Formula  Symmetry  Case  experimental value  Theory  Remark  Result
chalcostibite CuSbS2  -  pressure: 1.5 GPa  CuSbS2 (Pnma): a = 6.018, b = 3.796, c = 14.495 Å (diffraction, on the paper's own axes); CuSbS2 (orthorhombic, Pnma) at ambient pressure: density 4.98 g/cm³  HSE06 hybrid DFT  -  lattice constant a 5.998 Å; length of lattice vector b 3.773 Å; lattice parameter c 14.39 Å; density ρ 5.086 g/cm^3; average nearest-neighbor distance 2.338 Å; smallest first-neighbour distance of sulfur 2.300 Å
Ti2SnPtS8  P3m1  -  -  r2SCAN+rVV10  -  lattice constant a 3.516 Å; lattice parameter c 22.73 Å; density ρ 4.544 g/cm^3; average nearest-neighbor distance 2.452 Å
Y2TaCo2  Immm  +3% (001) biaxial strain  -  r2SCAN meta-GGA  doubtful  lattice constant a 3.925 Å; average nearest-neighbor distance 2.680 Å; smallest first-neighbour distance of tantalum 2.488 Å; maximum distance from Ta to its first-shell neighbors 2.488 Å
Mg2Pd2Ga  Immm  -  -  DFT (PBEsol)  -  lattice constant a 4.053 Å; length of lattice vector b 5.505 Å; lattice parameter c 7.691 Å; density ρ 6.410 g/cm^3; average nearest-neighbor distance 2.588 Å
Ca2CuF8  C2/m  +2% (010) biaxial strain  -  r2SCAN meta-GGA  -  lattice constant a 9.670 Å; length of lattice vector b 7.123 Å; lattice parameter c 4.528 Å; density ρ 3.353 g/cm^3; average nearest-neighbor distance 1.988 Å; smallest first-neighbour distance of calcium 2.261 Å
CuCoSnSe4  Imma  +1% (001) biaxial strain  -  HSE06 hybrid DFT  -  lattice constant a 7.450 Å; length of lattice vector b 7.614 Å; lattice parameter c 10.43 Å; density ρ 6.256 g/cm^3; average nearest-neighbor distance 2.469 Å; smallest first-neighbour distance of selenium 2.418 Å
FeNi6Ge  P4/mmm  -  -  DFT (PBEsol)  -  lattice constant a 3.514 Å; lattice parameter c 6.999 Å; density ρ 9.236 g/cm^3; average nearest-neighbor distance 2.465 Å; smallest first-neighbour distance of germanium 2.485 Å; maximum distance from Ge to its first-shell neighbors 2.501 Å
CdSnSTe  Cm  -  -  DFT (PBEsol)  -  lattice constant a 14.20 Å; length of lattice vector b 8.303 Å; lattice parameter c 8.249 Å; density ρ 6.476 g/cm^3; average nearest-neighbor distance 2.821 Å; lattice parameter β (conventional cell) 124.5 °
Pd2NiSi4  C2/m  -  -  r2SCAN meta-GGA  -  lattice constant a 6.429 Å; length of lattice vector b 3.712 Å; lattice parameter c 8.937 Å; density ρ 6.157 g/cm^3; average nearest-neighbor distance 2.393 Å; lattice parameter β (conventional cell) 103.9 °
HfTi2N2  Immm  -  -  r2SCAN meta-GGA  -  lattice constant a 3.120 Å; length of lattice vector b 4.107 Å; lattice parameter c 9.602 Å; density ρ 8.159 g/cm^3; average nearest-neighbor distance 2.098 Å
CoNiGeSi3  R3m  -  -  r2SCAN meta-GGA  -  lattice constant a 3.813 Å; lattice parameter c 18.81 Å; density ρ 5.775 g/cm^3; average nearest-neighbor distance 2.302 Å
Nb2GaC MAX phase  P63/mmc  uniaxially strained by +0.5% along [0001]  unstrained Nb2GaC (H phase (Cr2AlC type), P63/mmc): a = 3.13 Å; unstrained Nb2GaC (P63/mmc): density 7.73 g/cm³ (theoretical density from lattice parameters)  r2SCAN meta-GGA  -  lattice constant a 3.132 Å; lattice parameter c 13.62 Å; density ρ 7.678 g/cm^3; average nearest-neighbor distance 2.347 Å; smallest first-neighbour distance of gallium 2.830 Å; maximum distance from Ga to its first-shell neighbors 3.132 Å